Calculated properties

Formula, Space group, System, Method, Result, experiment
alpha-cristobalite GeO2, P41212, -, HSE06@PBE, "theoretical direct gap Eg,dir 5.303 eV", "GeO2 (rutile, P42/mnm): band gap = 4.68 eV"
HfZr3O8, P422, -, WC, "theoretical direct gap Eg,dir 3.872 eV", -
C5H3I2N, Fmm2, -, GW (G0W0@r²SCAN), "theoretical direct gap Eg,dir 5.582 eV", -
NaSbS2, C2/m, (001) in-plane biaxial strain of -1.5%, HSE06@PBE, "theoretical direct gap Eg,dir 0.757 eV", "NaSbS2 (alloy, Fm-3m): smallest direct gap = 2.0 eV (film, optical absorption)"
ScGe2SbTe5, P3m1, (0001) in-plane biaxial strain of +1%, evGW0@PBEsol, "theoretical direct gap Eg,dir 0.669 eV", -
Ba3Y4O9, R3, "ε_biax = +2.4% in the (0001) plane, all other strains zero", HSE, "theoretical direct gap Eg,dir 4.740 eV", "unstrained Ba3Y4O9 (R3): band gap = 5.59 eV (powder, diffuse reflectance)"
Cd3PbSeTe3, P3m1, -, GW (G0W0@HSE06), "theoretical direct gap Eg,dir 1.580 eV", -
Cs2SiH6, Fm-3m, "uniaxial [001] strain of +2%, laterally clamped", HSE, "theoretical direct gap Eg,dir 3.696 eV; strain energy 0.625 meV per atom; axial stress under uniaxial loading (tensile positive) 0.538 GPa", -
SnAs, C2/m, -, HSE, "theoretical direct gap Eg,dir 0.507 eV", -
LuNi2TaO6, R3, -, PBEsol+U, "theoretical direct gap Eg,dir 3.645 eV", -
HfSnS4, P-3m1, constrained to the HfTiS4 lattice, HSE06+D3(BJ), "theoretical direct gap Eg,dir 2.142 eV", -
CsH5P2O8, P-1, -, mBEEF, "theoretical direct gap Eg,dir 6.550 eV", -